Calculated properties

PET-MAD-S 1.6+D3(BJ) (machine-learned potential) predicts that TiSiC2 in P63mc (ε_biax = +1.6% in the (11-20) plane) has a V/N of 11.8 Å³ per atom.
GFN1-xTB (tight binding) gives indium phosphide (ε_biax = +2% in the (001) plane) a V/N of 27.1 Å³ per atom. Experiment gives unstrained InP (F-43m) a volume of 25.27 Å³/atom (diffraction).
PET-OMat-S (machine-learned potential) predicts that Nb3MoCN3 in Pmm2 has a V/N of 10.9 Å³ per atom.
MACE-MPA-0+D3(BJ) (machine-learned potential) predicts that Mg2Cd4Se3Te3 in P3m1 has a V/N of 31.2 Å³ per atom.
PW91 gives Cd4PTe2Br in Pmm2 (+1.6% uniaxial strain along [100]) a V/N of 33.9 Å³ per atom.
DFT-LDA gives zinc-blende Si0.5Sn0.5 a V/N of 25.9 Å³ per atom.
optB86b-vdW gives nickel(II) telluride in R3m a V/N of 19.1 Å³ per atom. When NiTe (P63/mmc) is measured, the volume is 18.15 Å³/atom (diffraction).
PBE+D3(BJ) predicts that WSSe in P-3m1 (uniaxial strain ∥ [11-20]: -1%) has a V/N of 18.5 Å³ per atom.